Calculated properties

orthorhombic FeSb2 (iron antimonide) (space group No. 58) by DFT-PBE -> magnetic moment per atom 0.31 μB/atom
KNbO3 (space group Amm2) by PW91 -> calculated VBM–CBM gap 2.17 eV
tetragonal intermetallic NbRuCo3Cu3 (space group No. 115) by DFT-PBE -> magnetic moment per atom 0.47 μB/atom
monoclinic Pt3GeO4 (space group No. 8) by rev-vdW-DF2 -> formation energy per atom -0.25 eV/atom
cubic LiBr (lithium bromide) (space group No. 225), lattice parameters set to LiCl values by GW (G0W0 from PBE) -> calculated Eg^dir 8.293 eV; vs expt.: unstrained LiBr (NaCl structure, Fm-3m): band gap 7.6 eV
cubic RbO4Cl (space group No. 216), lattice parameters set to CsO4Cl values by DFT-PBE -> softest optical mode frequency at q = 0 (negative if unstable) -59.14 cm-1, one-third of the trace of the high-frequency dielectric tensor 1.938
tetragonal ordered CrSe0.5Te0.5 (space group No. 99) by DFT (LDA) -> electronic DOS in a window of about ±0.2 eV centered on the Fermi energy 0.958 states/eV per atom, mean Fermi velocity ⟨vF⟩ 2.098 10⁵ m/s, spin polarization near the Fermi level 32.44 %, maximum site-projected spin moment 0.238 μ_B
orthorhombic In2GaSb2As (space group No. 44) by DFT-PBEsol -> volume per atom 30.3 Å³/atom
orthorhombic Sn2SiGeO8 (space group No. 47) by HSE06@PBE -> calculated Eg^dir 2.892 eV
Y2Sc3InN6 (space group Cm), -1.2% biaxial strain in the (001) plane by SevenNet-0 (machine-learned potential) -> volume per atom 12.7 Å³/atom
rhombohedral Fe3Co3O8 (iron cobalt oxide) (space group No. 166) by DFT-PBEsol -> volumetric mass density 5.856 g/cm³, mean NN distance 1.885 angstrom, length of lattice vector a 5.709 angstrom, lattice parameter c 14.24 angstrom, average distance from the Fe site to its 6 nearest neighbors 1.990 angstrom
rocksalt GeTe by WC -> volume per atom 25.9 Å³/atom; vs expt.: volume 26.81 Å³/atom (diffraction)